Q: What does SCAN give for In2GaAlN4 (P3m1)?
A: The calculated bandgap energy is 0.97 eV.

Task: estimate the PBE result for Mn₂CuAgSb₂ (P4̄m2).
Answer: calculated bandgap energy 0.00 eV

Q: What does optB88-vdW give for AlHfCaSrO₆ (F4̄3m)?
A: The calculated bandgap energy is 0.00 eV.

Task: estimate the HSE06 result for a sheet of MoSSe (+2% biaxial strain in its plane).
Answer: calculated bandgap energy 1.63 eV

Q: What does PBE0@PBE give for TaNbSb2O10 (Pm) (+1.5% biaxial strain in the (100) plane)?
A: The calculated bandgap energy is 3.51 eV.

In the lab, BaS (rock salt, Fm-3m) shows a band gap of 3.78 eV (indirect).
Q: What does r²SCAN give for BaS (P63/mmc) (started as NiAs type)?
A: The calculated bandgap energy is 2.80 eV.

Task: estimate the PBE result for GaSc₂N₃ (P3̄m1).
Answer: calculated bandgap energy 0.81 eV

Q: What does HSEsol give for SnTiBa₂O₆ (Amm2) (+1.6% uniaxial strain along [001])?
A: The calculated bandgap energy is 3.67 eV.

Q: What does PBEsol give for SiGe₃ (P4̄m2) (+2.4% biaxial strain in the (001) plane) (remark: doubtful: the gap is so narrow that the bands may be crossed or inverted)?
A: The calculated bandgap energy is 0.03 eV.

Q: What does HSE06 give for MoTiBi₂O₈ (C2)?
A: The calculated bandgap energy is 2.80 eV.

Task: estimate the HSE06@PBE result for AgNb₂LiO₆ (R32).
Answer: calculated bandgap energy 3.36 eV

Task: estimate the PBEsol result for a sheet of Sc₂Bi₂SeS₃Te₂.
Answer: calculated bandgap energy 0.69 eV

Q: What does HSE03 give for TiHfY₂O₇ (Cm) (-2% biaxial strain in the (010) plane)?
A: The calculated bandgap energy is 5.57 eV.

Q: What does vdW-DF-cx give for W₂SSe₃ (C2/m) (+1% biaxial strain in the (100) plane)?
A: The calculated bandgap energy is 0.87 eV.

In the lab, RbF (Fm-3m) shows a band gap of 10.0 eV (approximate value).
Task: estimate the PBE0 result for rock-salt RbF (Fm-3m).
Answer: calculated bandgap energy 8.45 eV

Q: What does r²SCAN give for HfTi5C3N3 (Pm) (+1.5% shear strain between [001] and [010])?
A: The calculated bandgap energy is 0.00 eV.

Task: estimate the GW (G0W0@PBE) result for Ru₄GeSi₃ (R3) (+1.5% uniaxial strain along [0001]) (remark: doubtful: the step to a band edge, which was taken from another method's bands, may not hold here).
Answer: calculated bandgap energy 0.27 eV

Task: estimate the PBE result for CSi₃O₈ (R3m).
Answer: calculated bandgap energy 5.05 eV

Task: estimate the HSE06 result for MoW₃Se₈ (Imm2) (-2.25% biaxial strain in the (010) plane).
Answer: calculated bandgap energy 1.39 eV

Task: estimate the r²SCAN result for PdPtIr₂Si₄ (Pm) (-1.6% biaxial strain in the (001) plane).
Answer: calculated bandgap energy 0.00 eV

Q: What does HSE06 give for ZnCdSeTe (P3m1) (+2.25% biaxial strain in the (11-20) plane)?
A: The calculated bandgap energy is 1.30 eV.

Q: What does PBE+D3(BJ) give for Sn₂VS₃Se₃ (P3m1) (-3.6% uniaxial strain along [1-100])?
A: The calculated bandgap energy is 0.00 eV.

Q: What does HSE06 give for PbZrO3 (P4mm)?
A: The calculated bandgap energy is 3.18 eV.

Experiment gives Cs2LiYCl6 (Fm-3m) a band gap of 7.5 eV (estimate from optical spectroscopy).
Q: What does LDA give for CLYC (cesium lithium yttrium chloride)?
A: The calculated bandgap energy is 4.73 eV.

Task: estimate the PBE result for SnPbCa₂O₆ (I4/m).
Answer: calculated bandgap energy 0.60 eV

Q: What does PBE give for shandite-type Ni3Pb2Se2 (R-3m) (-1.5% biaxial strain in the (10-10) plane)?
A: The calculated bandgap energy is 0.00 eV.

Q: What does LAK give for SnSiGe₂ (Fmm2) (+1% biaxial strain in the (001) plane) (remark: doubtful: the gap is so narrow that the bands may be crossed or inverted)?
A: The calculated bandgap energy is 0.11 eV.

Experiment gives Cu3TaSe4 (P-43m) a band gap of 2.43 eV (powder, optical absorption).
Q: What does HSE06 give for Cu3TaSe4 (P-43m)?
A: The calculated bandgap energy is 2.51 eV.

Q: What does r²SCAN give for AuNaClBr (R3m)?
A: The calculated bandgap energy is 0.29 eV.

Task: estimate the HSE03 result for TaVO5 (C2/m).
Answer: calculated bandgap energy 2.60 eV

Q: What does r2SCAN+D4 give for Al₅Ag₃ (Amm2)?
A: The calculated bandgap energy is 0.00 eV.

Task: estimate the HSEsol result for In₂AgKSe₄ (I4̄) (at 4 GPa) (remark: doubtful: the step to a band edge, which was taken from another method's bands, may not hold here).
Answer: calculated bandgap energy 0.34 eV